DFT results

MgNi₃ (No. 194), (101̄0) facet, film 8.9 angstroms in thickness by HSE06 hybrid DFT (remark: doubtful: it includes the strain energy of another functional's geometry) => surface energy γ 1.14 J/m^2
Hg4Po3Te (Pm-3m) by HSE06 hybrid DFT => bulk modulus B0 51 GPa
Al₂Te₂BrI (No. 8), P_{Te} defect (site 1 of 2), sublattice concentration 1/12 by DFT-LDA => ΔE_sub 1.45 eV
Se8Te3O (C2) by HSE06 hybrid DFT (remark: doubtful) => optical absorption threshold at 10 per micron 1.441 eV
B2 PdAl (Pm-3m), Sn substituting for Pd, 12.5% Sn by DFT-LDA => density of states within about 0.4 eV of the Fermi energy 0.246 states/eV per atom
Sn₂SSe₃ (No. 31) by rev-vdW-DF2 (remark: doubtful) => hole effective mass (harmonic mean over directions) 1.053 m_e
CsAcS2 (R3m) by HSE06 hybrid DFT (remark: doubtful) => hole effective mass (harmonic mean over directions) 1.050 m_e
SiS (No. 36), 2D slab, 2 ML by rVV10 => ionization potential (IP) 5.03 eV
Bi₂Te₂Se (No. 11), (1 0 0) facet, film 12.3 angstroms in thickness by r2SCAN meta-GGA => EA 4.52 eV
Ca2AlNbO6 (P21/c), (010) surface, 5.4 Å film by r²SCAN+D3(BJ) => calculated direct gap Eg,dir 3.708 eV
GeAs₂, neutral Ge_{As} defect (site 4 of 4) in a sheet, 48-atom host supercell by DFT (PBEsol) (remark: doubtful) => cell spin magnetic moment 0.500 μB, maximum spin magnetic moment on a single atom 0.089 μB
Sc3RhCo2 (P4/mmm) by PBEsol+DMFT => largest paramagnetic-state d-shell local moment at long times 0.254 μB, max. instantaneous d moment 1.432 μB, quasiparticle mass enhancement 1.480
Pt₂Cu (No. 194), (0001) facet, film 6.6 angstroms in thickness by r2SCAN meta-GGA => surface energy γ 1.11 J/m^2
TiSi (No. 65), (1 0 0) facet, film 12.6 angstroms in thickness by HSEsol (remark: doubtful: it includes the strain energy of another functional's geometry) => surface energy γ 1.88 J/m^2
Cs2InBiI6 (R-3) by r²SCAN+D3(BJ) => mean atomic volume 48.0 A^3/atom
LaY₅Al₄ (No. 123), neutral V_{Al} defect (site 1 of 2), 40-atom host supercell by r2SCAN meta-GGA => average outward breathing displacement of the defect's nearest neighbours -0.069 angstrom, maximum host-atom displacement Δr_max 0.113 angstrom
Sc2Te3 (C2/m), neutral Sc interstitial, 30-atom cell, Te-rich by r2SCAN meta-GGA => formation energy E_f 2.35 eV
VNi₆In (No. 123), neutral In_{Ni} defect (next to 8 Ni and 4 V), 32-atom host supercell by r2SCAN meta-GGA => average outward breathing displacement of the defect's nearest neighbours 0.101 angstrom, maximum host-atom displacement Δr_max 0.135 angstrom
CaMo₂O₆ (No. 12) by HSE06 hybrid DFT => maximum spin magnetic moment on a single atom 0.847 μB
Hf₆Zr₂N (No. 225), (1 1 1) facet, film 15.4 angstroms in thickness by r²SCAN+SOC => WF 4.52 eV
VW₂GeSi₅ (No. 42) by vdW-DF-C09 => density of states within about 0.2 eV of the Fermi energy 0.321 states/eV per atom
A15 Nb₃Pb (No. 223) by DFT (PBEsol) => mean atomic volume 18.6 A^3/atom; vs lab value: volume 18.30 Å³/atom (diffraction)
Ti₄C₃N (No. 221) by AM05 => density of states within about 0.4 eV of the Fermi energy 0.254 states/eV per atom
Pb2Cd2SnSe5 (R-3m), (100) surface, 10.7 Å film by DFT (PBEsol) => EA 4.34 eV